In experiments on C10H8Cl2CuI2N2 (P-1), a = 4.01, b = 8.489, c = 10.14 Å (single crystal, 120 K, single-crystal X-ray diffraction, on the paper's own axes). When C10H8Cl2CuI2N2 (P-1) (under uniaxial strain of +1.5% in the [100] direction) is calculated with r2SCAN+D3(BJ), the lattice constant a is 4.097 angstrom, the cell length b is 8.342 angstrom, the unit-cell edge length c is 10.04 angstrom, the mass density is 2.678 g cm⁻³, the average nearest-neighbor distance is 1.341 angstrom and the shortest bond length from C to its first coordination sphere is 1.081 angstrom. We ran hybrid DFT (HSE06) on Ru6AgPt (P2/m) and found that its atomic volume is 14.0 Å^3/atom. Measurements on WSi2 (C11b, I4/mmm) find a refractive index of 3.369 (single crystal, at 400 nm, along c, reflectivity and ellipsometry). We ran DFT (r2SCAN) on hexagonal WSi2 and found that its strong optical absorption onset E_onset at 10 μm⁻¹ is 1.273 eV, its 589 nm reflectivity is 54.96 %, its refractive index at 589 nm is 5.851, its optical constant k at λ = 589 nm is 2.243, its refractive index at 193 nm is 2.561 and its optical constant k at λ = 193 nm is 3.546. We ran DFT (PBEsol) on Ti3Nb2N5 (P-6m2) and found that its density of states within about 0.2 eV of the Fermi energy is 0.615 states/eV per atom, its spin polarisation in the vicinity of the Fermi level is -0.98 % and its highest spin magnetic moment among all atomic sites is 0.276 μB.